Calculated properties

Cu2ZnSiS4 (space group I-42m); r2SCAN+rVV10; volume: 17.7 Å³ per atom [lab value: Cu2ZnSiS4 (Pmn21): volume 18.26 Å³/atom (296 K, diffraction)]
Y2FeGaO6 (space group P31m, #157); r²SCAN; volume: 12.4 Å³ per atom
Mg15CdO16 (space group R-3m); HSE; volume: 9.5 Å³ per atom
LiBe2GaSe4 (space group I-4, #82); r²SCAN; volume: 19.7 Å³ per atom
Rb3IrO5 (space group Cmcm); r²SCAN; volume: 18.9 Å³ per atom
LaOSe (space group P21/c); HSE; volume: 21.8 Å³ per atom
BaGe(BO3)2 (space group R-3c, #167); r2SCAN+rVV10; volume: 11.6 Å³ per atom
MgAl2O4 (space group Pnma, #62); r²SCAN; volume: 9.8 Å³ per atom [lab value: MgAl2O4 (Fd-3m): volume 9.45 Å³/atom (diffraction)]
Ca3(PO4)2 (space group R-3m); r²SCAN; volume: 11.4 Å³ per atom [lab value: volume 11.42 Å³/atom (diffraction)]
MgMnW3N5 (space group Cm); r²SCAN; volume: 10.2 Å³ per atom
MnNiSi (space group Pnma); r²SCAN; volume: 12.0 Å³ per atom
CaLa2Pd2 (space group R-3, #148); r²SCAN; volume: 27.5 Å³ per atom
CsRe2O6 (space group Cmmm, #65); r²SCAN; volume: 15.1 Å³ per atom
HfH2S (space group Pmmn, #59); r²SCAN; volume: 10.7 Å³ per atom
TlAcTe2 (space group R-3m, #166); r2SCAN+rVV10; volume: 39.9 Å³ per atom
Sr8Zn4Ta3SbO20F4 (space group P1, #1); r2SCAN+rVV10; volume: 12.9 Å³ per atom